HSE06 predicts that orthorhombic perovskite sodium nickel fluoride has a calculated electronic band gap of 6.3 eV.
r2SCAN predicts that LiCu3ZrS4 in P-43m has a calculated electronic band gap of 2.2 eV.
HSE06 predicts that SrRhF$_{6}$ (strontium rhodium fluoride) in Fm$\bar{3}$m has a calculated electronic band gap of 2.3 eV.
HSE06 gives monoclinic UFeGe a calculated electronic band gap of 0.0 eV. Experiment gives it a band gap of 0 eV (a metal, no gap).
HSE06 predicts that Hf4SnS8 in R-3m has a calculated electronic band gap of 0.0 eV.
HSE06 gives K$_{3}$NaCe$_{2}$S$_{6}$ (potassium sodium cerium sulfide) in C2/m a calculated electronic band gap of 2.5 eV.
HSE06 predicts that CsY(SeO$_{4}$)$_{2}$ in P$\bar{3}$ has a calculated electronic band gap of 6.3 eV.
HSE06 gives CsHgNpS$_{3}$ (cesium mercury neptunium sulfide) in Cmcm a calculated electronic band gap of 1.5 eV.
HSE06 predicts that NiPd$_{2}$Te$_{2}$ (nickel palladium telluride) in Ibam has a calculated electronic band gap of 0.0 eV.
HSE06 predicts that RbAgThSe3 in Cmcm has a calculated electronic band gap of 2.8 eV.
GW (G₀W₀@r2SCAN) gives Ba$_{2}$InAlO$_{5}$ (barium indium aluminum oxide) in P6$_{3}$/mmc a calculated electronic band gap of 3.9 eV.
r2SCAN predicts that Ba$_{2}$VN$_{3}$ (barium vanadium nitride) in Cmcm has a calculated electronic band gap of 1.1 eV.
HSE06 predicts that Ti$_{4}$OS$_{8}$Cl$_{6}$ in C2/c has a calculated electronic band gap of 2.7 eV.
HSE06 gives Li$_{3}$Sr$_{3}$La$_{5}$O$_{12}$ (lithium strontium lanthanum oxide) in Pm a calculated electronic band gap of 4.3 eV.
r2SCAN predicts that Zr$_{4}$SbAs$_{2}$P in P$\bar{6}$m2 has a calculated electronic band gap of 0.0 eV.
HSE06 gives Fr$_{2}$AgCl$_{7}$ (francium silver chloride) in I4/mmm a calculated electronic band gap of 1.7 eV.